In2GaAl2P5 (space group R3m), (11-20) surface plane, 6.0 Å slab by revPBE+D3(BJ) -> computed band gap Eg 0.72 eV
MgZrN2 (space group R-3m) by PBEsol -> computed band gap Eg 1.00 eV
lead monoselenide, (001)-oriented film, ca. 9 Å thick, outermost lead exchanged for barium by WC -> computed band gap Eg 1.30 eV
NaAuTe (space group P63/mmc), (11-20) surface, 9.4 Å film by LDA -> computed band gap Eg 1.83 eV
rhombohedral elemental antimony (space group R-3m), (11-20) surface plane, 6.6 Å slab by PBE -> computed band gap Eg 0.29 eV [experimental value: bulk Sb (amorphous): band gap 0.1 eV]
CdPbSn2Cl8, freestanding sheet by HSE06@PBE -> computed band gap Eg 3.64 eV
W2MoS3Se3 (space group Cm) by rev-vdW-DF2 -> computed band gap Eg 0.79 eV
MgZnCdO3 (space group Cm) by HSE06@PBE -> computed band gap Eg 2.45 eV
In5P3As2 (space group Imm2), (100) surface plane, 6.4 Å slab by PBE -> computed band gap Eg 0.64 eV [experimental value: In5P3As2 (alloy, F-43m): band gap 0.93 eV (film, 4 K, photoluminescence)]
TiTaW2 (space group Cmm2), (010) surface, 9.0 Å film by PBE -> computed band gap Eg 0.00 eV
ZnCdSn4O6 (space group Cm) by HSE06@PBE -> computed band gap Eg 1.67 eV
Li2AgBr3 (space group C2/m), (010) surface, 18.0 Å film by PBE0@PBE -> computed band gap Eg 4.56 eV